1. Hf3S3Se2Te (P3m1), +1.5% biaxial strain in the (0001) plane: rev-vdW-DF2 DOS near EF (about ±0.2 eV) 0.189 states/eV per atom, strain energy 4.385 meV per atom, mean biaxial stress (tension positive) 1.991 GPa
2. cubic Cd₄LaY (F-43m): PET-MAD-S 1.6 (machine-learned potential) frequency of the lowest Γ-point optical mode (negative values denote imaginary frequencies) 71.61 cm-1
3. tetragonal ordered HgS₀.₅Te₀.₅ (P-4m2), (001) in-plane biaxial strain of +3%, no out-of-plane cell relaxation: DFT-PBEsol computed band-gap energy 0.0 eV
4. monoclinic Zn₂OS (Cm): r2SCAN+D3(BJ)-ATM E_form -1.3 eV/atom
5. monoclinic ordered Ga₀.₅Al₀.₅P (P2/m): DFT-PBEsol mean atomic volume 21 Å^3/atom
6. B6N5P (Pmm2): SevenNet-0 (machine-learned potential) mean atomic volume 7 Å^3/atom
7. rhombohedral ordered Mg₀.₄Hg₀.₂Zn₀.₄Se (R3m), under uniaxial strain of +3% in the [11-20] direction: MVS computed band-gap energy 1.8 eV
8. Pb3Se2Te (C2/c): AM05 (remark: doubtful: it includes the strain energy of another functional's geometry) E_form -0.5 eV/atom
9. trigonal TlInMo₂O₈ (P-3m1): SevenNet-0 (machine-learned potential) (remark: without LO-TO splitting) highest Γ-point phonon frequency 906 cm-1
10. LaSc2Mg3 (P4/mmm): PET-OMat-S (machine-learned potential) (remark: doubtful: it relaxed to a cell whose proportions differ from the given one's by over 8%; without LO-TO splitting) highest Γ-point phonon frequency 247 cm-1
11. rhombohedral NaCd₂InBr₆ (R3): MACE-MPA-0 (machine-learned potential) VRH shear modulus G 5.89 GPa, E_Hill 16.21 GPa, elastic stiffness constant C11 31.54 GPa, elastic stiffness constant C12 21.37 GPa, elastic stiffness constant C13 15.68 GPa, elastic stiffness constant C33 28.64 GPa
12. cubic Na₃As (Pm-3m): r2SCAN+SOC E_form -0.4 eV/atom [experiment: Na3As (P63/mmc): formation enthalpy -217.7 kJ/mol]
13. trigonal GaAlBAs₃ (P3m1): PET-OMat-S (machine-learned potential) VRH shear modulus G 45.81 GPa, E_Hill 114.3 GPa, elastic stiffness constant C11 133.1 GPa, elastic stiffness constant C12 42.24 GPa, elastic stiffness constant C13 39.15 GPa, elastic stiffness constant C33 175.3 GPa
14. Cs2VI3F (Immm): PET-OMat-S (machine-learned potential) frequency of the lowest Γ-point optical mode (negative values denote imaginary frequencies) 27.63 cm-1
15. MoTi5C4Si2 (P3m1): DFT-PBEsol computed band-gap energy 0.0 eV
16. monoclinic ScGa₃Se₄Te₂ (C2): hybrid DFT (HSE06) computed band-gap energy 0.0 eV
17. tetragonal Au₂CdI₄ (I-42m): DFT-PBEsol mean atomic volume 35 Å^3/atom
18. hexagonal RbAcS₂ (P6₃/mmc): r2SCAN+D4 frequency of the lowest Γ-point optical mode (negative values denote imaginary frequencies) 30.24 cm-1, orientationally averaged electronic relative permittivity εr,∞ 4.058, directionally averaged long-wavelength refractive index 2.014, birefringence n∥ − n⊥ relative to the optic axis -0.186
19. cubic SrCe₃Hg₄ (Im-3m): HISS (remark: doubtful: it includes the strain energy of another functional's geometry) energy of mixing ΔE_mix (reference states: CeHg and SrHg, both in space group Pm-3m) 40.11 meV per atom
20. Cs2LiInCl6 (P-3m1): DFT (r2SCAN) mean atomic volume 29 Å^3/atom [experiment: Cs2LiInCl6 (R-3m): volume 28.02 Å³/atom (diffraction)]
21. tetragonal ordered Cd₀.₅Zn₀.₅Se₀.₂₅Te₀.₇₅ (P-4m2): MACE-MPA-0 (machine-learned potential) mean atomic volume 31 Å^3/atom
22. monoclinic TaVPd₁₀ (C2/m), in the unit cell of HfTaPd₁₀: DFT-PBEsol frequency of the lowest Γ-point optical mode (negative values denote imaginary frequencies) 67.20 cm-1
23. tetragonal BaAu₂GaGe (I-4m2), ε_biax = -1.5% in the (110) plane: hybrid DFT (HSE06) DOS near EF (about ±0.2 eV) 0.374 states/eV per atom, strain energy 1.612 meV per atom, mean biaxial stress (tension positive) -0.856 GPa
24. MnGa2S4 (I-4), -3% biaxial strain in the (001) plane: hybrid DFT (HSE06) mean atomic volume 22 Å^3/atom [experiment: unstrained MnGa2S4 (C2/c): volume 20.77 Å³/atom (diffraction)]